Calculated properties

Compound & Space group & Theory & Result & observed \\
\hline
PdS$_{3}$Si & Pmma, orthorhombic & HSE & computed minimum vertical gap between the valence and conduction bands 2.23 eV & - \\
MgPo & F-43m & r2SCAN+rVV10 & volume 36.4 Å3/atom & - \\
AlInSSe$_{2}$ & P6$_{1}$, hexagonal & r2SCAN+rVV10 & E$_{form}$ -0.89 eV atom⁻¹ & - \\
rock-salt ZnO & Fm-3m & r²SCAN & volume 9.7 Å3/atom & ZnO (P63mc): volume = 11.80 Å³/atom (diffraction) \\
Co$_{2}$GaPd$_{5}$S$_{2}$ & I4/mmm, tetragonal & r²SCAN & shear modulus μ 40 GPa; Young's modulus of elasticity 109 GPa & - \\
BiFe$_{2}$O$_{5}$ & Pbam, orthorhombic & r2SCAN+U & maximum magnetic moment on an individual atom 3.89 μ_B; saturation magnetization 0.00 T; absolute spin polarisation at the Fermi level 0.00 %; lowest energy among non-FM spin configurations, referenced to FM -119 meV per magnetic atom & - \\
CrNi$_{3}$ & I4/mmm, tetragonal & r²SCAN & magnetic moment 0.10 μB per atom & - \\
Co$_{4}$GaNi$_{8}$Zn$_{3}$ & P4/mmm, tetragonal & r²SCAN & maximum magnetic moment on an individual atom 1.99 μ_B; saturation magnetization 0.65 T; absolute spin polarisation at the Fermi level 38 %; lowest energy among non-FM spin configurations, referenced to FM 78 meV per magnetic atom & - \\